DFT results

Within OFR2, an Ir_Si center in zirconium nickel silicide (ZrNi2Si2) in I4/mmm (1 in 10) (remark: doubtful: it includes the strain energy of another functional's geometry) is found to have a substitution energy of 1.76 eV.
A neutral C_i center in intermetallic CrNi7 in Fm-3m (32-atom cell, Ni-rich) was studied in PET-OMat-S (machine-learned potential), where its E_form equals 0.65 eV.
Within HSE12s, intermetallic TaMo2 in I4/mmm is found to have an average DOS within approximately ±0.4 eV of the Fermi level of 0.378 states/eV per atom.
Within GGA-PBEsol, a (100)-oriented film of intermetallic Pd8CuIn2 (about 13 Å thick (on the ordered crystal's own axes), with Ga for the outermost In) is found to have a WF of 4.81 eV.
Within HSE06, a neutral N_i center in ordered LaAgSi0.5Sn0.5 in P3m1 (24-atom cell) is found to have an average DOS within approximately ±0.4 eV of the Fermi level of 0.233 states/eV per atom.
Within mBEEF, Hf2B3C in Imm2 (remark: doubtful: it includes the strain energy of another functional's geometry) is found to have an energy of mixing ΔE_mix (reference states: HfB2 and HfC2, both in space group P6/mmm) of 78.06 meV/atom.
Within r²SCAN, the (10-10) intermetallic CoNi2Zn surface in R-3m (4.3 Å film) is found to have a surface energy per unit area of 1.95 J/m^2.
Within HSE06, the (110) intermetallic WMo2Co2 surface in I4mm (4.4 Å film) is found to have a magnetization M of 0.47 Bohr magnetons per atom.
A Si_Ga center (site 1 of 2) in ordered Ga0.75Al0.25As in P-4m2 (16.7% Si) was studied in r²SCAN, where its calculated widest band gap in the vicinity of the Fermi level equals 1.033 eV and its calculated energy gap between occupied and unoccupied states equals 0.000 eV. Experiment gives Ga0.75Al0.25As (alloy, F-43m) a band gap of 1.81 eV (film, 300 K, direct, reflectivity).
Sc2ZrNiCu2AlGa2 in Amm2 was studied in GGA-PBEsol, where its bulk modulus B equals 121 GPa.
Within HISS, a Fe_S center in SO3 in P21/c (1 in 8) (remark: doubtful) is found to have a calculated widest band gap in the vicinity of the Fermi level of 4.036 eV.
A Zn_Pt center in intermetallic Ir2Pt in Cmcm (1 in 12) was studied in r²SCAN, where its cell length a equals 3.861 Å, its unit cell dimension b equals 11.65 Å, its c-axis lattice parameter equals 3.869 Å, its mean distance between the dopant and its 12 nearest neighbours equals 2.721 Å and its volumetric strain based on volume per atom equals -0.329 %.
Within HSE06, the (001) intermetallic PtCu surface in I41/amd (9.5 Å film) (remark: doubtful: it includes the strain energy of another functional's geometry) is found to have a surface energy per unit area of 1.89 J/m^2.
the (100) intermetallic MgLa2Y surface in C2/m (7.8 Å film) was studied in HSE06, where its WF equals 3.05 eV.
Within LDA, a neutral B_Co center in magnesium scandium cobalt boride (MgScCo4B4) in P4/mmm (40-atom cell, from the pure elements) (remark: doubtful: it includes the strain energy of another functional's geometry) is found to have an E_form of 1.93 eV.
Within HSE06+D3, BiAs3S6 in P21/m is found to have a calculated smallest direct gap of 1.582 eV.
Within HSEsol, strontium niobium oxide (Sr2NbO4) in I4/mmm is found to have an average DOS within approximately ±0.2 eV of the Fermi level of 0.325 states/eV per atom.
Within r²SCAN+D3(BJ)+SOC, the (110) intermetallic RhAuCuZn surface in F-43m (6.4 Å film) is found to have a WF of 4.89 eV.
Within r²SCAN, a Fe_Ni center (next to 6 Co, 4 Cr and 2 Ni) in intermetallic Cr2Co3Ni3 in Pmmm (1 in 12) (remark: doubtful: the cells may differ in a second way, such as a distortion that only some of them made, so their differences needn't come from the stated change) is found to have a cell length a of 3.530 Å, a unit cell dimension b of 3.562 Å, a c-axis lattice parameter of 6.937 Å, a mean distance between the dopant and its 12 nearest neighbours of 2.516 Å and a volumetric strain based on volume per atom of -0.749 %.
Within GGA-PBEsol, intermetallic LaAg5Zn7 in C2 (remark: without LO-TO splitting) is found to have a highest-frequency Γ mode without LO–TO splitting of 240 cm-1.
CaMgGe4O10 in Pmc21 was studied in GGA-PBEsol (remark: doubtful), where its directionally averaged hole effective mass (harmonic mean) equals 2.168 m₀.
barium magnesium bismuth fluoride (BaMgBiF) in P4/nmm was studied in GGA-PBEsol, where its V/N equals 26.1 Å3/atom.
zirconium carbide (Zr2C) in R-3m was studied in LDA, where its average DOS within approximately ±0.2 eV of the Fermi level equals 0.543 states/eV per atom and its mean Fermi velocity ⟨vF⟩ equals 3.839 10⁵ m/s.
BaSrAl4S4Se4 in C222 was studied in optB88-vdW, where its electron effective mass m* equals 0.32 m₀.
Within PET-MAD-S 1.6+D3(BJ) (machine-learned potential), In3SeF7 in P3m1 is found to have a c44 of 0.78 GPa and a Poisson's ratio (Voigt–Reuss–Hill average) of 0.324.
Within HSE06, the (11-20) surface of Ba4SSe3 in R-3m (11.5 Å film) is found to have a calculated smallest direct gap of 2.409 eV.
Within HSE06, the (001) ordered PbS0.2Se0.4Te0.4 surface in Immm (11.0 Å film) is found to have a conduction band minimum below the vacuum level of 3.90 eV.
Within rVV10, a sheet of PtPd2Te3Se3 in R3 (4 layers) is found to have a cleaving energy of 0.84 J/m^2.
Within r²SCAN+rVV10, an In_V center in vanadium molybdenum oxide (VMoO5) in P4/n (1 in 4) (remark: doubtful) is found to have a calculated widest band gap in the vicinity of the Fermi level of 1.234 eV and a calculated energy gap between occupied and unoccupied states of 0.129 eV. Experimentally, undoped VMoO5 (P4/n) has a band gap of 1.6 eV (photoacoustic spectroscopy).
GaAl2In3P3Sb3 in Pmm2 was studied in TM (remark: doubtful: the gap is so narrow that the bands may be inverted), where its electron effective mass m* equals 0.11 m₀.
A (100)-oriented surface of rubidium barium bromide (RbBaBr3) in Pmmn (9.8 Å film) was studied in vdW-DF3-opt2 (remark: doubtful: it includes the strain energy of another functional's geometry), where its surface energy per unit area equals 0.30 J/m^2.
ordered Hf2.5Ti2.5Ge3 in Amm2 was studied in HSE06, where its average DOS within approximately ±0.4 eV of the Fermi level equals 0.393 states/eV per atom.